Calculations on tetragonal ScTi [P4/mmm] with DFT (r2SCAN) yield a largest atomic moment of 1.43 μB, a magnetisation of 0.00 T, a size of the spin polarisation at Fermi level of 0.0 % and a lead of parallel spins over the best other order of -150 meV per magnetic atom.
Calculations on orthorhombic GdCu [Pnma] with DFT (r2SCAN) (remark: the magnetic order is undecided) yield a largest atomic moment of 7.28 μB, a magnetisation of 2.09 T, a size of the spin polarisation at Fermi level of 22 % and a lead of parallel spins over the best other order of 1 meV per magnetic atom.
Calculations on LaCoGe [Pnma] with DFT (r2SCAN) yield a largest atomic moment of 1.46 μB, a magnetisation of 0.00 T, a size of the spin polarisation at Fermi level of 0.0 % and a lead of parallel spins over the best other order of -89 meV per magnetic atom.
When NpAl2 (Fd-3m) is measured, the ordered moment is 1.6 μB (MgCu2 type, for Np) and the saturation moment per atom is 0.4033 μB (bulk magnetization). Calculations on NpAl2 [Fd-3m] with DFT (r2SCAN) yield a largest atomic moment of 3.84 μB, a magnetisation of 0.00 T, a size of the spin polarisation at Fermi level of 0.0 % and a lead of parallel spins over the best other order of -164 meV per magnetic atom.